DFT results

Within DFT-r2SCAN, Ca2Pd5Sn3 (Cmc2_1) is found to have a cell volume per atom of 20.0 Å^3/atom. Pd8As2Te (C2/m) was studied in DFT-r2SCAN, where its cell volume per atom equals 16.1 Å^3/atom. Within DFT-r2SCAN, Hf2Pd2InSb (I-42d) is found to have a cell volume per atom of 21.1 Å^3/atom. Within DFT-r2SCAN, ScIr4Al3 (P4/mmm) is found to have a cell volume per atom of 14.2 Å^3/atom. Within DFT-r2SCAN, Y2MgZr (P4/mmm) is found to have a cell volume per atom of 28.1 Å^3/atom. KLiCuI3 (P2_1/m) was studied in r2SCAN+rVV10, where its cell volume per atom equals 31.8 Å^3/atom. Within DFT-r2SCAN, Y2AsSe (I4_1/amd) is found to have a cell volume per atom of 24.3 Å^3/atom. C18H18N2O2 (P-1) was studied in r2SCAN+rVV10, where its cell volume per atom equals 9.0 Å^3/atom. K3Ta2MoO9 (C2/m) was studied in r2SCAN+U, where its cell volume per atom equals 12.6 Å^3/atom. Within DFT-r2SCAN, La3Pd4 (Cmcm) is found to have a cell volume per atom of 23.8 Å^3/atom. Within DFT-r2SCAN, Li3NpSn2Se6 (C2/m) is found to have a cell volume per atom of 23.6 Å^3/atom. Within DFT-r2SCAN, Hf2VB2 (P4/mbm) is found to have a cell volume per atom of 13.2 Å^3/atom. In the lab, YbPb3 (Pm-3m) shows a volume of 28.82 Å³/atom (diffraction). YbPb3 (Pm-3m) was studied in DFT-r2SCAN, where its cell volume per atom equals 28.8 Å^3/atom. Within r2SCAN+rVV10, K2NpGeTe4 (P2/m) is found to have a cell volume per atom of 34.5 Å^3/atom. Mn4CrO8 (C2/m) was studied in r2SCAN+U, where its cell volume per atom equals 11.4 Å^3/atom. Within DFT-r2SCAN, Cs2K3IrO6 (C2/m) is found to have a cell volume per atom of 19.5 Å^3/atom.